Computed values

CdO in P6$_3$/m | DFT-PBEsol | cell volume per atom: 19.7 A^3/atom [measured: CdO (Fm-3m): volume 12.95 Å³/atom (diffraction)]
Cu$_3$V in Pm-3m | SevenNet-0 (machine-learned potential) | cell volume per atom: 12.2 A^3/atom
ZnO in F-43m, uniaxially strained by +1.2% along [001] | rSCAN | cell volume per atom: 11.8 A^3/atom [measured: unstrained ZnO (P63mc): volume 11.80 Å³/atom (diffraction)]
La6P4TeSe in C2/m | DFT-PBEsol (remark: doubtful: it relaxed to a cell whose proportions differ from the given one's by over 8%) | cell volume per atom: 27.7 A^3/atom